Computed values

With HSE06+D3, we obtain for AuAs11S12Br12 (P1) a formation energy of -0.23 eV/atom.

Calculations on the (112) surface of ZrTiGe (P4/nmm) with DFT-r2SCAN yield a work function of 3.79 eV.

Calculations on NdCuTe2 (P21/c) with r2SCAN+rVV10 yield a shear modulus of 29 GPa and a Young's modulus of 74 GPa.

With DFT-r2SCAN, we obtain for the (401) surface of Mo4Cr4Mn4Si23 (C2) (no spin) a work function of 4.52 eV.

With r2SCAN+rVV10, we obtain for TiTa2Si6 (P6222) a magnetic moment of 0.00 μB/atom.

Calculations on TaMo4 (I4/m) with DFT-r2SCAN yield a shear modulus of 118 GPa and a Young's modulus of 308 GPa.

Calculations on LiAgAu2Ti2O6 (Cmcm) with DFT-HSE06 yield a calculated least direct gap of 2.07 eV and a calculated band gap with spin-orbit coupling of 1.83 eV.

With DD-r2SCANH with spin-orbit coupling, we obtain for SrLu2Se4 (Pnma) a calculated band gap of 2.52 eV.

With DFT-r2SCAN, we obtain for CsAu5 (P6/mmm) a magnetic moment of 0.00 μB/atom.

With DFT-r2SCAN, we obtain for Y2MgZrO6 (P21/c) a static dielectric constant of 22.8.

With DFT-r2SCAN, we obtain for CaCuAl (Pbcm) a calculated band gap of 0.00 eV.

With DFT-r2SCAN, we obtain for the (310) surface of TiRe2FeAl2 (C2/m) a work function of 4.62 eV.

Calculations on Mg2Be2As2Te (R-3m) with HSE06+D3 yield a calculated band gap of 1.30 eV.

Calculations on Ca3Al2As2P2 (C2/c) with DFT-HSE06 yield a calculated band gap of 1.86 eV.

With DFT-HSE06, we obtain for Cu2MgIn2S5 (Cm) a magnetic moment of 0.00 μB/atom.

With DFT-r2SCAN, we obtain for Be7C2N2 (P-4m2) a calculated least direct gap of 2.20 eV.

Calculations on the (100) surface of Sr3SbI3 (I4132) with DFT-r2SCAN yield a surface energy of 0.25 J/m2.

With DFT-r2SCAN, we obtain for Sm3BCN4 (Imm2) (remark: 4f moments left out) a magnetic moment of 0.00 μB/atom.

Calculations on SrO (P-3m1) with DFT-r2SCAN yield a formation energy of -2.96 eV/atom. Experiment gives SrO (Fm-3m) a formation enthalpy of -592 kJ/mol, or -3.07 eV/atom (298 K).

Calculations on NaMg2Zr2N (P-3m1) with DFT-r2SCAN yield a magnetic moment of 0.00 μB/atom.

With DFT-r2SCAN, we obtain for the (102) surface of Hf5Au10Zn3In2 (I4/mmm) (remark: perhaps lowered by a distortion) a surface energy of 1.29 J/m2.

Calculations on Mg2HfTiO6 (R3) with r2SCAN+U yield a bulk modulus of 166 GPa.

With DFT-r2SCAN, we obtain for Rh5In3 (Cmmm) a magnetic moment of 0.00 μB/atom.

Calculations on α-SrSiO3 (C2/c) with DFT-r2SCAN yield a volume of 14.9 Å³/atom. Measurements on it find a volume of 14.87 Å³/atom (293 K, diffraction).

Calculations on SrGa2B2O7 (Cmcm) with DFT-r2SCAN yield a volume of 11.7 Å³/atom. When it is measured, the volume is 11.67 Å³/atom (diffraction).

With r2SCAN+rVV10, we obtain for the (101) surface of Hf3Ge7TcSiF32 (Pm) (remark: may be polar) a surface energy of 0.26 J/m2.

Calculations on the (103) surface of SrCu2MnN2 (P4/nmm) with DFT-r2SCAN yield a surface energy of 1.04 J/m2.

With DFT-r2SCAN, we obtain for the (0001) surface of CaNb3O6 (P6322) a work function of 1.15 eV.

Calculations on Ag2Ir3Te9 (Cmcm) with DFT-r2SCAN yield a density of 8.87 g/cm³, an energy above competing phases of 172 meV/atom, a cohesive energy of 3.49 eV/atom and a states at Fermi level of 0.50 per eV per atom.

Calculations on the (111) surface of Y2Pd (Fd-3m) with DFT-r2SCAN yield a surface energy of 1.05 J/m2.

With DFT-r2SCAN, we obtain for NaLi4Mg4Zn5BeAl5Te20 (P1) a formation energy of -0.78 eV/atom.

Calculations on KBaMnUO6 (P4/nmm) (element: O) with DFT-r2SCAN yield an energy of a vacancy of O in a face of 3.92 eV.